Calculated properties

The (110) surface of zinc-blende BP (F-43m) (6.4 Å film) was studied in DFT-HSE06, where its calculated minimum direct band gap equals 2.344 eV. Experimentally, BP (F-43m) has a smallest direct gap of 4.25 eV (film, photo- and electroreflectance).
Within r2SCAN+rVV10, rhombohedral GeBiSbTe4 (R3m) is found to have a calculated bandgap of 0.33 eV. Measurements on GeBiSbTe4 (trigonal, R-3m) find a band gap of 0.2 eV.